## Al1 O4 Ta1 (space group Cmc21, no. 36), P = 10 GPa
HSE06@PBE results
theoretical E_g^dir: 4.849 eV

## In3Ga2AlN6 (space group P3m1)
HSE06@PBE results
theoretical E_g^dir: 1.148 eV

## Bi1 Ga1 O4 (space group P3121, no. 152)
HSE06@PBE results
theoretical E_g^dir: 2.408 eV

## La5 O9 Y1 (space group P3m1, no. 156), biaxial ε_∥ = +1.5%, (11-20) plane
PBE0@PBE results
remark: doubtful
theoretical E_g^dir: 6.592 eV

## Na2 O1 Se1 (space group P31m, no. 157)
HSE06@PBE results
theoretical E_g^dir: 2.396 eV

## alpha-cristobalite SiO2 (space group P41212)
HSE06@PBE results
theoretical E_g^dir: 7.527 eV
experiment: SiO2 (P42/mnm): optical gap = 8.75 eV (single crystal, 290 K, optical absorption threshold)

## ordered WS0.5Se1.5 (space group Pmn21, no. 31), [100], [010] shear strain component = +1.8%
r2SCAN+D3(BJ) results
theoretical E_g^dir: 1.355 eV

## Pb4Hg4S7Se (space group Cm)
DFT (PBE) results
theoretical E_g^dir: 1.044 eV